r2SCAN+rVV10 gives a (10-14)-oriented Be2CaTe2 surface [R-3m] a work function φ of 2.78 eV.
HSE06 gives inverse spinel diiron nickel tetraoxide [Imma] a calculated bandgap of 2.53 eV.
r2SCAN gives a (201)-oriented AlNi6V3 surface [P21/m] a work function φ of 4.32 eV.
r2SCAN gives K2N2O5 [P1] a heat of formation of -1.01 eV per atom.
r2SCAN+rVV10 predicts that a neutral Bi vacancy in LiBiS2 [I41/amd] has a change in total cell magnetization due to one vacancy of 0.00 μB.
derived from a search for surface states (r2SCAN+rVV10) gives Sm3AsS3 [R3c] (remark: may differ on a face or cut of like energy; 4f levels left out) a bulk bandgap retention at the surface with a semilocal functional of 35 %.
r2SCAN+U predicts that a (10-1)-oriented Cu3Ge2Nb2O12 surface [C2/m] has a surface energy of 1.51 J m-2.
r2SCAN predicts that B2Dy3Ni13 [P6/mmm] has a heat of formation of -0.43 eV per atom.
r2SCAN predicts that Co5Ni [P-62m] has a G of 88 GPa and a Young modulus of 234 GPa.
r2SCAN gives F2KOSc [P4/mmm] a stabilisation energy of the self-trapped hole relative to the delocalised hole of 1.00 eV and a self-trapped hole level depth of 2.63 eV.
r2SCAN gives Nb7O30Ti5Tl6 [Cm] (remark: the magnetic order is undecided) a largest atomic magnetic moment of 0.06 μB, a magnetisation μ0M of 0.02 T, a magnitude of the spin polarization at the Fermi level of 74 % and an energy gain of the FM state over the most stable alternative spin configuration of 1 meV per magnetic atom.
r2SCAN gives Ni4SbSn3Zr4 [P-43m] a compression modulus of 133 GPa.
r2SCAN predicts that Mg5W2N7 [P-1] has a heat of formation of -0.94 eV per atom.
HSE06 gives Li2ZrO3 (lithium zirconium oxide) [Fddd] a calculated bandgap of 5.57 eV. As measured, Li2ZrO3 (C2/c) has a smallest direct gap of 5.5 eV (powder, UV-vis diffuse reflectance).
the study of adsorption in HSE06 (starting from r2SCAN's structures) gives the (001) surface of CaAgTlIn [Pmma] a hydrogen adsorption energy calculated with the HSE06 hybrid functional of 0.32 eV, an E_ads of CO (HSE06) of -0.42 eV and a HSE06 adsorption energy of H relative to that of CO of 0.74 eV.
HSE06 gives BaCu2Se2SiTe2 [P3121] a calculated direct gap Eg^dir of 2.20 eV.
a search for surface states (r2SCAN) predicts that ordered Ga0.5Al0.5As [Pna21] (remark: may differ on a face or cut of like energy) has a calculated portion of the bandgap spanned by surface states of 0.19 eV, a calculated in-gap extent of occupied surface states above the bulk VBM of 0.00 eV and a calculated extent of unoccupied surface states into the band gap of 0.19 eV.
the study of a defect (r2SCAN, against HSE06's band edges) gives Ca on Dy's site in Nd6Dy9H4O15F11 [Cm] a formation energy of the dopant with the Fermi level at midgap of 1.27 eV.
r2SCAN predicts that CuNi3 [R-3m] has a calculated bandgap of 0.00 eV.
r2SCAN+rVV10 gives a (110)-oriented GePtZn surface [F-43m] a surface energy of 1.29 J m-2.
r2SCAN+rVV10 gives Tl5Cu4Sc10S20 [P2/m] a surface energy weighted by Wulff facet area fractions of 0.41 J m-2, a Wulff area fraction of the main facet family of 58 %, an equilibrium crystal shape (ECS) flatness of 2.71, an elongation of the equilibrium crystal shape of 1.08, a degree of sphericity of the equilibrium crystal habit of 0.73 and a 5 nm particle formation energy of -1.478 eV per atom.
HSE06 gives Al2CuLiSe4 [Pc] a calculated bandgap of 3.10 eV.
r2SCAN+U predicts that InO32Ti15 [Amm2] (remark: the magnetic order is undecided) has a magnetic moment of 0.02 Bohr magnetons per atom.
r2SCAN gives NZr6 [P-31m] a heat of formation of -0.57 eV per atom.
r2SCAN predicts that HgO3Zr [R-3c] has a calculated direct gap Eg^dir of 1.96 eV.
HSE06 predicts that Hf2Sn3O10 [Cmmm] has a calculated bandgap of 3.35 eV.
r2SCAN predicts that Ba2Be2O6Zr [C2/m] has a calculated density of 5.38 g cm⁻³, an E_hull (compound itself excluded from the hull) of 33 meV per atom and a cohesive energy (E_coh) of 6.34 eV per atom.
r2SCAN+rVV10 gives Mg4N2Se [Fd-3m] a mean atomic volume of 15.4 Å3/atom.
r2SCAN gives a (211)-oriented Al3Ca surface [Pm-3m] a work function φ of 3.65 eV.
r2SCAN gives a (021)-oriented GeLa4N2 surface [Cmcm] (remark: perhaps lowered by a distortion) a surface energy of 0.72 J m-2.
r2SCAN gives AlB2Ta2 [Pmmn] a calculated density of 11.42 g cm⁻³, an E_hull (compound itself excluded from the hull) of 34 meV per atom, a cohesive energy (E_coh) of 7.03 eV per atom and a total DOS at the Fermi energy of 0.24 per eV per atom.
an optimally tuned hybrid (PBE-based, with a spin-orbit correction) predicts that Ga5LiS8 [C2] has a calculated difference between the minimum direct gap and the fundamental gap with the optimally tuned hybrid functional of 0.00 eV.